First-principles data

formula & symmetry & system & method & remark & result & experiment \\
\hline
VO & No. 221 & - & r²SCAN+rVV10 & - & theoretical VBM–CBM gap 0.00 eV & - \\
barium calcium titanium oxide BaCaTi2O6 & Pm, no. 6 & - & RPBE & - & m$_e$* 0.66 m_0 & - \\
In$_2$IrLi & No. 225 & - & r²SCAN & - & theoretical VBM–CBM gap 0.00 eV & - \\
GaInY$_2$O$_6$ & No. 187 & - & GGA-PBEsol & - & unit-cell parameter a 3.590 angstrom; c-axis lattice parameter 11.81 angstrom; ρ 5.776 g/cc; mean nearest-neighbour distance 2.059 angstrom; minimum first-shell coordination distance d$_{min}$ of In 2.073 angstrom; d$_{max}$ from In to its first coordination shell 2.125 angstrom & - \\
alpha-cristobalite SiO$_2$ & - & - & GGA-PBEsol & - & atomic volume 12.7 Å^3/atom & volume 14.40 Å³/atom (338 K, diffraction) \\
Ag$_2$TlI$_3$ & No. 63 & - & PBE+rVV10L & - & theoretical direct band gap 2.086 eV & - \\
CrCsI$_3$ & No. 194 & - & GGA-PBE & doubtful: it includes the strain energy of another functional's geometry & heat of formation -1.00 eV/atom & - \\
ordered Sn$_{0.5}$Ge$_{0.5}$Se & No. 26 & uniaxial ε_[100] = +2%, ε$_⊥$ = 0 & rev-vdW-DF2 & - & hole effective mass (harmonic mean over directions) 0.392 m_0; strain energy per atom 2.147 meV atom⁻¹; uniaxial stress (tension positive) 1.412 GPa & - \\